Computed values

Rh$_2$In$_3$ [P$\bar{3}$m1] (no spin) was studied in r2SCAN, where its volume equals 19.2 Å³/atom.

Within r2SCAN, AcGaN$_2$ [P3$_1$21] is found to have a net magnetic moment of 0.00 μB/atom.

TaMn [Pm-3m] (spin-orbit: if heavy) was studied in the bands' velocities (r2SCAN, with PBEsol's spin-orbit correction), where its plasma energy in r2SCAN, with any correction for spin-orbit coupling equals 4.36 eV.

Within r2SCAN, ReGaSi [I4mm] is found to have a formation energy of -0.27 eV/atom.

Within AMSET without the carriers' screening of phonons (r2SCAN's bands fitted to HSE06's, with spin-orbit coupling), Cu3TaTe2Se2 [F-43m] (temperature: 900, bands: hse06, carriers: electrons, doping: 19) is found to have a Seebeck coefficient with 10¹⁹ electrons per cm³ at 900 K by AMSET of -549 μV/K, a peak power factor with electrons at 900 K by AMSET of 10.5 μW/(cm K²), a peak power factor with electrons at 900 K by AMSET along the best axis of 10.5 μW/(cm K²), a ratio of the best axis's peak power factor with electrons at 900 K by AMSET to the worst axis's at that doping of 1.0 and a peak figure of merit with electrons at 900 K for an assumed lattice of 0.79.

SrTi$_3$O$_7$ (001) [P2$_1$/m] was studied in r2SCAN, where its surface energy equals 1.04 J/m2.

ordered Cs$_2$CdGe$_{0.5}$Si$_{0.5}$Te$_4$ [P$\bar{4}$2m] was studied in r2SCAN+rVV10, where its lattice thermal conductivity in its best direction at 300 K by the Boltzmann equation in r2SCAN equals 1.28 W/(m K).

hcp Al [P63/mmc] was studied in r2SCAN, where its volume equals 16.0 Å³/atom. When Al (Fm-3m) is measured, the volume is 16.60 Å³/atom (diffraction).

Within r2SCAN, LaScO$_3$ [P4$_2$mc] is found to have a volume of 13.3 Å³/atom. As measured, LaScO3 (Pnma) has a volume of 13.31 Å³/atom (diffraction).

Within r2SCAN+rVV10, Nb$_2$SiTe$_4$ (010) [P$\bar{1}$] is found to have a surface energy of 0.17 J/m2.

ZnSn$_2$Cl$_6$ [C2/c] was studied in Meep, on r2SCAN with the gap of HSE06, where its wire-grid extinction ratio at 193 nm equals 26.7 dB and its wire-grid transmittance at 193 nm equals 28 %.

Within r2SCAN, Ge$_2$Se (201) [Cmmm] is found to have an ionization energy of 4.87 eV.

Within r2SCAN, SmMoO$_3$ [Pnma] is found to have a shear modulus of 70 GPa and a Young's modulus of 187 GPa.

LiAlSi$_2$C$_3$ (310) [Cmc2$_1$] was studied in r2SCAN, where its surface energy equals 1.81 J/m2.

rhombohedral PrZnPO was studied in r2SCAN, where its volume equals 18.1 Å³/atom.

a (011)-oriented Co7ZnB4 surface [Cmmm] was studied in r2SCAN, where its work function equals 4.61 eV.